trigonal Na₂LiTiCl₆ in P-3m1 by r2SCAN -> volume 25.6 A^3/atom
tetragonal W₂NiPt in P4/mmm by MACE-MPA-0 (machine-learned potential) -> volume 14.5 A^3/atom
orthorhombic Sc₂AuS in Cmcm by PBEsol -> volume 18.6 A^3/atom
CuNi2VS4 in P-42m by PET-OMat-S (machine-learned potential) -> volume 18.6 A^3/atom
trigonal CaSbAsO₆ in P312 by revTPSS -> volume 12.7 A^3/atom
rhombohedral Nb₂W₅ in R-3m by PET-OMat-S (machine-learned potential) -> volume 16.7 A^3/atom
Mg2AgF5 in Cmcm, -1% biaxial strain in the (001) plane by SevenNet-l3i5 (machine-learned potential) -> volume 12.9 A^3/atom
cubic NaPbCoH₆ in F-43m by r2SCAN -> volume 10.4 A^3/atom
VSn in P6/mmm, +1% biaxial strain in the (10-10) plane by PBEsol -> volume 19.5 A^3/atom
orthorhombic lead monosulfide in Amm2, +0.5% biaxial strain in the (001) plane by r2SCAN -> volume 30.9 A^3/atom; vs experiment: unstrained PbS (Fm-3m): volume 26.06 Å³/atom (250 K, diffraction)
La2FePdGe4 in Amm2, spins ferromagnetic by r2SCAN -> volume 20.7 A^3/atom
KSeO4 in P-1, +1.5% uniaxial strain along [100] by PBEsol -> volume 17.6 A^3/atom
CsCl-type CoSi in Pm-3m by OFR2 -> volume 10.4 A^3/atom
triclinic C₂₆H₁₇F₂NO₄ in P-1, at 6 GPa by SevenNet-0+D3(BJ) (machine-learned potential) -> volume 7.7 A^3/atom; vs experiment: C26H17F2NO4 (P-1) at ambient pressure: volume 10.11 Å³/atom (173 K, diffraction)
orthorhombic elemental bromine in Cmce by LDA -> volume 27.4 A^3/atom; vs experiment: volume 32.99 Å³/atom (170 K, diffraction)
orthorhombic La₃Ag₂NiGa₂Sn in Imm2 by PBEsol -> volume 22.3 A^3/atom
trigonal BaSrZn₆In in P3m1 by PBEsol -> volume 21.2 A^3/atom
rhombohedral Al₄Ti₃O₁₂ in R-3 by TM -> volume 9.4 A^3/atom
ZrPtS3Se in Cm by r2SCAN+D3(BJ) -> volume 20.9 A^3/atom
α-O in C2/m, at 1.5 GPa by HSE06+D3 -> volume 15.6 A^3/atom
monoclinic C₁₀H₄F₃NO₂S in P2₁/c, at 4 GPa by HSE06+D3(BJ) -> volume 9.3 A^3/atom; vs experiment: C10H4F3NO2S (P21/c) at ambient pressure: volume 11.35 Å³/atom (120 K, diffraction)
hexagonal MoRuCo in P6₃/mmc by MACE-MPA-0 (machine-learned potential) -> volume 13.3 A^3/atom
hexagonal Pd₂BiTe in P-6m2, -1.2% uniaxial strain along [1-100] by HSE06 -> volume 21.9 A^3/atom
BiTlF6 in Fm-3m, +2.4% uniaxial strain along [001] by r2SCAN -> volume 22.0 A^3/atom
MnFe5CoNi in Immm, -1.5% biaxial strain in the (001) plane by MEAM (force field) -> volume 11.6 A^3/atom
orthorhombic Hf₃FeCu in Fmmm by PET-OMat-S (machine-learned potential) -> volume 18.2 A^3/atom
rhombohedral Nb₂GeSe₂ in R-3m by rev-vdW-DF2 -> volume 20.6 A^3/atom
orthorhombic Ba₂MnSe₄ in Fmmm by PBEsol (remark: not the ground state) -> volume 26.8 A^3/atom
cubic CsAsCl₆ in F-43m by SCAN -> volume 33.3 A^3/atom
rhombohedral HoInSe₂ in R-3m by r2SCAN -> volume 28.2 A^3/atom
NiAs-type aluminium arsenide by CHGNet 0.3.0 (machine-learned potential) -> volume 18.6 A^3/atom; vs experiment: AlAs (F-43m): volume 22.67 Å³/atom (diffraction)
rhombohedral Hg₇Se₅Te₂ in R3m, -1.5% biaxial strain in the (0001) plane by PET-OMAD-S+D3(BJ) (machine-learned potential) -> volume 29.0 A^3/atom